DFT results

| Compound | Symmetry | Method | Bulk modulus [GPa] | observed |
|---|---|---|---|---|
| stibnite antimony(III) sulfide | - | r2SCAN+rVV10 | 29 | bulk modulus 26.9 GPa (pressure-volume equation of state) |
| LiLaNi | Pnma | r2SCAN | 42 | - |
| Mn2Co | Imma | r2SCAN | 123 | - |
| triclinic Na2Cu5Si4O14 | P-1 | r2SCAN+U | 65 | - |
| Gd3RuO7 | Cmc21 | r2SCAN | 133 | - |
| orthorhombic Mn2CoPb | Imm2 | r2SCAN | 80 | - |
| Cu2MnAl Heusler alloy | - | r2SCAN | 132 | bulk modulus 109.9 GPa (300 K, from the elastic constants measured by Michelutti et al.) |
| monoclinic scandium oxyfluoride | - | r2SCAN | 156 | - |
| rhombohedral magnesium metastannate | R3c | r2SCAN | 176 | - |
| cubic hafnium oxysulfide | P2_13 | r2SCAN | 151 | - |
| trigonal La3PN5 | P3m1 | r2SCAN+rVV10 | 115 | - |
| In2TiO5 | Pnma | r2SCAN | 183 | - |
| NaCl-type mercury polonide | - | r2SCAN | 49 | - |
| orthorhombic V3Cr2B6 | Cmmm | r2SCAN | 303 | - |
| orthorhombic La3Ni2Sn3 | Cmcm | r2SCAN | 70 | - |
| paratellurite (tellurium dioxide) | - | r2SCAN | 40 | bulk modulus 47.35 GPa (tetragonal, 298 K, adiabatic, Hill average from single-crystal constants, ultrasonic pulse) |